DFT results

Within GGA-PBEsol, trigonal ZrNbC in P-3m1, trigonal (at 2.5 GPa) is found to have a density of states within about 0.4 eV of the Fermi level of 0.729 states/eV per atom.

Within AM05, trigonal Cd3SSe2 in P3m1, trigonal (remark: doubtful: it includes the strain energy of another functional's geometry) is found to have a formation energy of -0.59 eV/atom.

Within r2SCAN+rVV10, monoclinic C32H16O6 in P2_1/c, monoclinic (at 2 GPa) is found to have a calculated band gap of 0.85 eV.

orthorhombic FeCo7 in Cmmm, orthorhombic was studied in r²SCAN, where its net magnetic moment equals 1.93 μB/atom.

Within MACE-MPA-0 (machine-learned potential), TiO2 in P42/mnm (on the lattice of SnO2) is found to have a bulk modulus of 85 GPa. In experiments on unstrained TiO2 (rutile, P42/mnm), the bulk modulus is 206 GPa.

tetragonal Co2Pt4AuCu in P4mm, tetragonal (+3% biaxial strain in the (110) plane) was studied in HSE, where its calculated band gap equals 0.00 eV.

cubic CrPd12 in Im-3, cubic was studied in GGA-PBEsol (remark: not the ground state), where its bulk modulus equals 185 GPa.

Within GFN1-xTB (tight binding), tetragonal Al3PAs2 in I-4m2, tetragonal is found to have a lowest optical phonon at the zone centre (negative if imaginary) of 62.23 cm⁻¹.

orthorhombic In2Al3PAs4 in Imm2, orthorhombic (+2% biaxial strain in the (001) plane) was studied in WC, where its calculated band gap equals 0.95 eV.

YTiZrIr2 in I-4m2 was studied in r²SCAN, where its density of states within about 0.2 eV of the Fermi level equals 0.812 states/eV per atom.

orthorhombic YZn4Ga in Cmmm, orthorhombic was studied in PET-OMat-S (machine-learned potential), where its bulk modulus equals 73 GPa.

Within optB86b-vdW, triclinic Ba2MnNiAs2N in P1, triclinic (spins up-up-down) (remark: doubtful: it includes the strain energy of another functional's geometry) is found to have an energy relative to the parallel start of 29.49 meV per Mn atom.

trigonal SrMg5P4 in P-3m1, trigonal was studied in SOGGA, where its mean electron effective mass equals 0.44 m_e.

Within r2SCAN+rVV10, orthorhombic SnTe in Pnma, orthorhombic is found to have a lattice constant a of 12.26 Å, a lattice constant b of 4.426 Å, a lattice constant c of 4.777 Å, a density of 6.315 g/cm³, a mean distance to the nearest neighbour of 2.952 Å and a shortest distance from Te to its first shell of neighbours of 2.952 Å. In the lab, SnTe (cubic, Fm-3m) shows a density of 6.5 g/cm³ (298 K).

Ni7CuN2 in P4/mmm (on the lattice of Mn7CuN2) was studied in LAK, where its density of states within about 0.2 eV of the Fermi level equals 1.087 states/eV per atom, its spin polarisation near the Fermi level equals -75.56 % and its largest spin moment on one atom equals 1.046 μB.

Within HSE06+D3, Xe in Im-3m is found to have a volume of 72.5 Å³/atom.

tetragonal MgYAg2 in P4/mmm, tetragonal was studied in SG4, where its formation energy equals -0.25 eV/atom.

tetragonal SrMgPd2Hg in I-4m2, tetragonal was studied in TM, where its volume equals 22.0 Å³/atom.

hexagonal Y3MnAl3Pb2 in P-62m, hexagonal was studied in GGA-PBEsol, where its volume equals 21.8 Å³/atom.

Within GGA-PBEsol, hexagonal Ni3Au in P6_3/mmc, hexagonal (on the lattice of Ni3In) is found to have a net magnetic moment of 0.39 μB/atom. In the lab, unstrained Ni0.75Au0.25 (alloy, Fm-3m) shows a saturation moment per atom of 0.32 μB (quenched solid solution, from saturation magnetisation extrapolated to 0 K).

orthorhombic HfTe3 in Cmcm, orthorhombic was studied in HSE06+D3(BJ), where its calculated band gap equals 0.00 eV.

Within GGA-PBEsol, Ga2Al2NP3 in P3m1 (-1.5% uniaxial strain along [0001]) (remark: doubtful: the gap is so narrow that the bands may be inverted) is found to have a mean electron effective mass of 0.15 m_e.

tetragonal Cd3Lu4Ga in P4/mmm, tetragonal was studied in PET-OMAD-S (machine-learned potential), where its formation energy equals -0.41 eV/atom.

Within mBEEF, trigonal NbMo5N3 in P3m1, trigonal (remark: doubtful: it includes the strain energy of another functional's geometry) is found to have a formation energy of -0.28 eV/atom.

Within r²SCAN, U in Cmcm is found to have a density of states within about 0.2 eV of the Fermi level of 1.951 states/eV per atom, a mean Fermi velocity of 3.013 10⁵ m/s, a shear modulus (Hill average) of 122.1 GPa, a Young's modulus (Hill average) of 292.7 GPa, a Poisson's ratio (Hill average) of 0.199 and a longitudinal speed of sound in a polycrystal of 4.013 km/s. In experiments on it, the shear modulus is 85 GPa, the Young's modulus is 207 GPa (polycrystal, 298 K, annealed), the Poisson's ratio is 0.252 (polycrystal) and the longitudinal speed of sound is 3370 m/s (293 K).

Within PET-OMat-S (machine-learned potential), normal spinel Mg2TiO4 in Fd-3m is found to have a volume of 10.8 Å³/atom.

Within DSH, triclinic Sc2Si4O11 in P-1, triclinic (-1.6% uniaxial strain along [100]) is found to have a calculated smallest direct gap of 8.380 eV.

Within r²SCAN, orthorhombic Ca3C in Cmme, orthorhombic is found to have a density of 1.906 g/cm³, a mean distance to the nearest neighbour of 2.731 Å, a lattice constant a of 6.386 Å, a lattice constant b of 20.06 Å, a lattice constant c of 3.599 Å and a mean distance from the Ca site to its first shell of neighbours of 3.416 Å.

tetragonal SrZrO3 in I4/mcm, tetragonal (at 6 GPa) was studied in GGA-PBEsol, where its volume equals 13.2 Å³/atom. Experiment gives SrZrO3 (Pnma) at ambient pressure a volume of 13.79 Å³/atom (diffraction).

Within SevenNet-l3i5 (machine-learned potential), orthorhombic ScNbO4 in Cmmm, orthorhombic (-0.8% uniaxial strain along [100]) is found to have a volume of 12.2 Å³/atom.

tetragonal ScB4P5 in I-4, tetragonal was studied in PET-MAD-S 1.6+D3(BJ) (machine-learned potential) (remark: without LO-TO splitting), where its highest zone-center phonon frequency equals 695 cm-1.

triclinic C22H12S4 in P-1, triclinic was studied in HSE06+D3, where its longest distance from S to its first shell of neighbours equals 1.743 Å.